1. AlGaInP3 [P3m1, #156], +1.5% biaxial strain in the (11-20) plane: HSE06@PBE theoretical band gap Eg 1.86 eV
2. Sn3S5Se [P3m1]: HSE06@PBE theoretical band gap Eg 1.44 eV
3. Ba2O6ScTa [Pmm2, #25], -1.5% uniaxial strain along [100]: DFT (PBE) elastic strain energy 2.742 meV atom⁻¹, uniaxial stress (tension positive) -4.019 GPa
4. AgCo2Cu [P3m1, #156]: RPBE density of states within about 0.2 eV of the Fermi energy 0.558 states/eV per atom, largest local spin magnetic moment μ_spin 1.777 μB
5. IPTi [P3m1, #156]: vdW-DF2 (remark: without LO-TO splitting) highest optical phonon frequency at Γ 312 cm-1
6. O2SbTl [P4mm, #99], -2.25% biaxial strain in the (001) plane: PBEsol+D3(BJ) theoretical band gap Eg 0.40 eV
7. Sn5Cd3O8 [P4mm]: r2SCAN meta-GGA (remark: doubtful: it includes the strain energy of another functional's geometry) ΔEf -1.16 eV atom⁻¹
8. O8RhSr4Ta [C2/m, #12]: MACE-MPA-0 (machine-learned potential) atomic volume 14.7 A^3/atom
9. ordered W0.25Mo0.75Te2 [Pmm2, #25], -1% uniaxial strain along [001]: rev-vdW-DF2 theoretical band gap Eg 0.74 eV
10. ordered KBr0.5I0.5 [P4/mmm, #123], +6.75% shear strain between [100] and [001]: HSE06@PBE theoretical band gap Eg 4.01 eV
11. ordered Sc0.5Ga0.5N [P3m1, #156], on the lattice of ScAlN2: r2SCAN meta-GGA theoretical band gap Eg 2.79 eV
12. NbO10TaV2 [P4, #75], +2.4% uniaxial strain along [001]: DFT (PBEsol) elastic strain energy 2.127 meV atom⁻¹, uniaxial stress (tension positive) 2.224 GPa
13. O6PbSrTi2 [I-42m, #121], at 4 GPa: DFT (PBE) theoretical minimum direct band gap 1.869 eV
14. GeSSnTe [P4/mmm, #123]: DFT-LDA ΔEf -0.18 eV atom⁻¹
15. AgCu5Sn2 [Pm], +2.4% uniaxial strain along [001]: DFT-LDA atomic volume 14.2 A^3/atom
16. Fe9PdPt2 [P4/mmm, #123], +4.5% biaxial strain in the (100) plane, other dimensions held: DFT (PBE) magnetic moment 2.22 μ_B/atom
17. cubic O3PbTi: DFT (PBEsol) (remark: without LO-TO splitting) highest optical phonon frequency at Γ 487 cm-1 [lab value: O3PbTi (tetragonal perovskite, P4mm): highest zone-centre phonon = 626.8 cm⁻¹ (ceramic, 300 K, unpolarised Raman)]
18. Ge4PbSe3Te2 [R3m, #160], +2.4% biaxial strain in the (0001) plane, other dimensions held: r2SCAN meta-GGA theoretical minimum direct band gap 0.913 eV
19. MoN2Zr [P4/mmm, #123], on the lattice of ZrHfN2: MACE-MPA-0 (machine-learned potential) C44 61.54 GPa, Poisson's ratio (Voigt–Reuss–Hill average) 0.317, polycrystalline longitudinal sound velocity 6.421 km/s, polycrystalline transverse sound velocity 3.323 km/s, elastic Debye temperature θD 484.5 K
20. Si2TaTi [Immm, #71], +3% biaxial strain in the (010) plane, other dimensions held: DFT (PBE) theoretical band gap Eg 0.00 eV
21. ordered Si0.5Ge0.5 [Imm2, #44], -1.5% biaxial strain in the (001) plane: DFT-LDA theoretical band gap Eg 0.00 eV [lab value: Si0.5Ge0.5 (alloy, amorphous): optical gap = 1.43 eV (film, hydrogenated a-Si,Ge:H, about 50 at.% Ge, magnetron sputtered, Tauc plot)]
22. BiKO6Zr2 [Pmm2, #25]: DFT-LDA theoretical minimum direct band gap 3.119 eV
23. Fe5Co4Pd [P4/mmm]: EAM (force field) (remark: doubtful: it relaxed to a cell whose proportions differ from the given one's by over 8%) atomic volume 11.7 A^3/atom
24. Co2FeP2W [Pmc21, #26], -3% biaxial strain in the (001) plane: MACE-MPA-0 (machine-learned potential) elastic strain energy 25.04 meV atom⁻¹, average in-plane stress (tensile positive) -12.14 GPa
25. GaInSeTe [Pbcm, #57]: PET-MAD-S 1.6 (machine-learned potential) highest zone-center phonon frequency of the computed cell 255.9 cm-1, total-energy difference E − E(ordered Ima2) -0.672 meV atom⁻¹
26. CaHfLi2Sn4 [P4/mmm, #123]: rev-vdW-DF2 C44 17.66 GPa
27. SSn, atomically thin sheet, +3.2% uniaxial strain along a shortest lattice vector: DFT (PBEsol) (remark: without LO-TO splitting) highest optical phonon frequency at Γ 301 cm-1
28. RuCo2NiSi8 [R3m], -3% uniaxial strain along [0001]: MACE-MPA-0 (machine-learned potential) atomic volume 13.5 A^3/atom
29. Mo4TaTi [Amm2, #38]: EAM (force field) atomic volume 16.2 A^3/atom
30. C2N3Ti5 [R-3m, #166], +2% biaxial strain in the (0001) plane: DFT (PBEsol) atomic volume 9.8 A^3/atom
31. ZrNb5N6 [C2/m]: DFT (PBEsol) density of states within about 0.4 eV of the Fermi energy 0.449 states/eV per atom
32. ordered InTe0.5S0.5 [Ima2, #46], at 4 GPa: r2SCAN meta-GGA lattice parameter a 6.693 Å, b 7.925 Å, lattice parameter c 7.952 Å, mass density 6.131 g/cm3, nearest-neighbor distance averaged over all atoms 2.770 Å, min. Te–1NN distance 2.794 Å